- LiZrIrSn (space group F-43m): PET-MAD-S 1.6 (machine-learned potential) bulk modulus K 131 GPa
- CaMg3H4As4 (space group P2): r2SCAN (remark: doubtful: it relaxed to a cell whose proportions differ from the given one's by over 8%) polycrystalline transverse sound velocity 2.124 km/s, θD^el 262.2 K
- ordered Si0.5Ge0.125Sn0.375 (space group P-43m): PET-OMat-S (machine-learned potential) Hill-averaged shear modulus GH 37.39 GPa, Young's modulus (Voigt–Reuss–Hill average) 91.77 GPa, C11 91.94 GPa, C12 38.14 GPa, C44 46.62 GPa, isotropic Poisson ratio (VRH) 0.227
- InBP2 (space group R3m), +1.2% uniaxial strain along [1-100]: HSE06 theoretical smallest direct gap 0.809 eV
- TiZn3 (space group P4/mmm): SevenNet-0 (machine-learned potential) mean atomic volume 15 Å^3/atom [measured: TiZn3 (Pm-3m): volume 15.20 Å³/atom (diffraction)]
- BaAuSn3 (space group I4mm): r2SCAN+SOC near-Fermi-level density of states (DOS, window half-width ≈ 0.4 eV) 0.269 states/eV per atom
- Cu2CdSiSe4 (space group Pmn21), +2% uniaxial strain along [100], other dimensions held: DD-PBE0 theoretical band gap 1.2 eV
- BaZn4Si3 (space group P4/mmm): AM05 (remark: doubtful: it includes the strain energy of another functional's geometry) ΔHf -0.2 eV atom⁻¹
- InAl2PAs2 (space group P3m1): r2SCAN ΔHf -0.5 eV atom⁻¹
- B5N3PAs (space group Imm2): SG4 mean atomic volume 8 Å^3/atom
- YSF (space group Pnma): LDA mean atomic volume 19 Å^3/atom [measured: YSF (P63/mmc): volume 19.88 Å³/atom (diffraction)]
- Sc2ZrIn (space group Pmm2): HSE06 near-Fermi-level density of states (DOS, window half-width ≈ 0.2 eV) 0.469 states/eV per atom, Fermi-surface average of vF 3.350 10⁵ m/s